According to HSE06, a sheet of GeO has an electron affinity of 2.7 eV.
At the r2SCAN+D3(BJ) level, orthorhombic Ge2 Pd2 Ru3 Si3 [No. 65] (at 4.5 GPa) shows a density of states within about 0.2 eV of the Fermi energy of 0.266 states/eV per atom.
At the PBEsol level, hexagonal C1 N1 Nb1 Ru1 [No. 187] shows a V/N of 12 Å3/atom.
Measurements on AlAs (F-43m) find an electronic permittivity of 8.5. According to r2SCAN+D3(BJ), WZ aluminum arsenide has a lowest zone-center optical phonon frequency (negative if imaginary) of 75.29 1/cm and an average electronic part of the relative permittivity of 8.162.
According to PW91, HfGeO4 [Cmmm] has an electron band mass of 0.34 m0.
According to MACE-MPA-0 (machine-learned potential), tetragonal C1 N1 Nb1 Ti1 [No. 123] has a heat of formation of -1.0 eV atom⁻¹.
According to LDA, rhombohedral N2 Ru1 Zr1 [No. 166] (remark: doubtful: it includes the strain energy of another functional's geometry) has a heat of formation of -1.1 eV atom⁻¹.
In the lab, Bi3 Se4 (R-3m) shows a = 4.22, c = 40.4 Å (diffraction). According to PBE+D3(BJ), rhombohedral Bi3 Se4 [No. 166] has a cell length a of 4.323 Å, a c-axis lattice parameter of 36.73 Å, a density ρ of 7.901 g/cm3, a mean nearest-neighbour distance of 2.913 Å, a minimum first-shell coordination distance d_min of Bi of 2.867 Å and a d_max from Bi to its first coordination shell of 3.147 Å.
According to PBE+D3(BJ), trigonal S1 Se1 V1 [No. 164] (on the lattice of TiSSe) has a theoretical Eg of 0.0 eV.
According to PBEsol, CuZnCr4O8 [I-4m2] (+2.4% biaxial strain in the (100) plane) has a magnetic moment of 0.0 μB per atom.
At the PBE level, cubic Cs4 S4 Sn1 [No. 215] shows an electron band mass of 0.57 m0.
At the PBEsol level, monoclinic ordered Na0.5Li0.5TiO2 [No. 12] (-2% biaxial strain in the (001) plane) shows a V/N of 9 Å3/atom.
According to PBE, orthorhombic Ce1 Gd3 O4 [No. 38] (at 15 GPa) has a magnetic moment of 3.0 μB per atom.
At the LDA level, trigonal S4 Se2 V3 [No. 164] (+1.5% uniaxial strain along [11-20], other dimensions held) (remark: doubtful) shows a magnetic moment of 0.0 μB per atom.
According to PBEsol, rhombohedral Fe1 O6 Sc1 Ti2 [No. 146] has a heat of formation of -2.8 eV atom⁻¹.
At the mBJ level, monoclinic Ge1 Mg1 N4 Si1 Sn1 [No. 8] (+2% biaxial strain in the (001) plane, other dimensions held) shows a theoretical direct band gap of 2.744 eV.